Simulation summary

HSE06@PBE predicts that CsSbP2O8 [P-3] (under uniaxial strain of -0.8% in the [0001] direction) has a calculated band gap of 5.05 eV.

DFT-PBE predicts that TlCdCl3 [Pm-3m] has a calculated band gap of 1.82 eV.

HSE06@PBE predicts that Li2BiNbO6 [R3] has a calculated band gap of 2.70 eV.

HSE03 gives a sheet of HfZrSn2Se8 (remark: doubtful: the step to a band edge, which was taken from another method's bands, may not hold here) a calculated band gap of 0.00 eV.

PBE0 predicts that MgAg2SiS4 [Pmn21] has a calculated band gap of 3.47 eV.

DFT-PBE predicts that Sr2HfZrO6 [Amm2] has a calculated band gap of 3.56 eV.

DFT-PBEsol gives HfNbCN [P21/m] a calculated band gap of 0.00 eV.

WC gives niobium monophosphide (NbP) [P-6m2] (+1.5% biaxial strain in (0001), no Poisson relaxation) a calculated band gap of 0.00 eV. As measured, unstrained NbP (non-centrosymmetric tetragonal, I41md) has a band gap of 0 eV (metallic, no gap).